DFT results

1. chalcopyrite MgSiP$_2$ [I$\bar{4}$2d, tetragonal]: HSE06 hybrid DFT calculated smallest direct gap 2.014 eV [expt.: band gap = 2.2 eV]
2. cinnabar-phase CdTe, -0.5% uniaxial strain along [1-100]: HSE06 hybrid DFT calculated smallest direct gap 0.979 eV, energy relative to the unstrained structure 0.110 meV per atom, uniaxial stress (tension positive) -0.220 GPa [expt.: unstrained CdTe (β, F-43m): band gap = 1.44 eV (300 K)]